{"compound": "Sr₂TiNbO₆", "space_group": "P4/mmm", "method": "GGA-PBEsol", "single-crystal elastic constant C33 [GPa]": 360.2, "single-crystal elastic constant C44 [GPa]": 87.18, "ν_VRH": 0.264, "longitudinal sound speed in the polycrystalline material [km/s]": 7.687, "v_t (polycrystal) [km/s]": 4.355, "Debye temperature from elastic constants [K]": 622.3}
{"compound": "WMoP₂Cl₂", "space_group": "P6̄m2", "method": "PBE+D3(BJ)", "single-crystal elastic constant C33 [GPa]": 69.20, "single-crystal elastic constant C44 [GPa]": 28.17}
{"compound": "Cs2Se", "space_group": "P63/mmc", "method": "GGA-PBEsol", "single-crystal elastic constant C33 [GPa]": 22.64, "single-crystal elastic constant C44 [GPa]": 9.39}
{"compound": "Zn₄Ga₂O₇", "space_group": "P6₃/mmc", "method": "GGA-PBEsol", "single-crystal elastic constant C33 [GPa]": 279.5, "single-crystal elastic constant C44 [GPa]": 45.07, "ν_VRH": 0.365, "longitudinal sound speed in the polycrystalline material [km/s]": 6.276, "v_t (polycrystal) [km/s]": 2.894, "Debye temperature from elastic constants [K]": 433.4}
{"compound": "Cu2GaAlO4", "space_group": "P-3m1", "method": "GGA-PBEsol", "single-crystal elastic constant C33 [GPa]": 539.1, "single-crystal elastic constant C44 [GPa]": 33.55, "ν_VRH": 0.321, "longitudinal sound speed in the polycrystalline material [km/s]": 6.846, "v_t (polycrystal) [km/s]": 3.514, "Debye temperature from elastic constants [K]": 536.3}
{"compound": "In₄TeSeS₂", "space_group": "P3m1", "method": "PBE+D3(BJ)", "single-crystal elastic constant C33 [GPa]": 34.56, "single-crystal elastic constant C44 [GPa]": 11.00}
{"compound": "AlB2-type TiB2", "space_group": "P6/mmm", "method": "r²SCAN", "single-crystal elastic constant C33 [GPa]": 468.4, "single-crystal elastic constant C44 [GPa]": 263.9, "ν_VRH": 0.117, "longitudinal sound speed in the polycrystalline material [km/s]": 11.70, "v_t (polycrystal) [km/s]": 7.706, "Debye temperature from elastic constants [K]": 1229, "measured": "C33 440 GPa (hexagonal, single crystal, 298 K), C44 260 GPa (single crystal, dynamic resonance), Poisson's ratio 0.11 (ceramic, hot pressed), longitudinal speed of sound 11.285 km/s (ceramic), transverse speed of sound 7450 m/s (ceramic, ultrasonic), Debye temperature 1217 K (from elastic constants, resonant ultrasound spectroscopy)"}
{"compound": "Sn₂CdZnO₄", "space_group": "P4/mmm", "method": "r²SCAN", "single-crystal elastic constant C33 [GPa]": 185.8, "single-crystal elastic constant C44 [GPa]": 35.68, "ν_VRH": 0.372, "longitudinal sound speed in the polycrystalline material [km/s]": 4.916, "v_t (polycrystal) [km/s]": 2.219, "Debye temperature from elastic constants [K]": 309.2}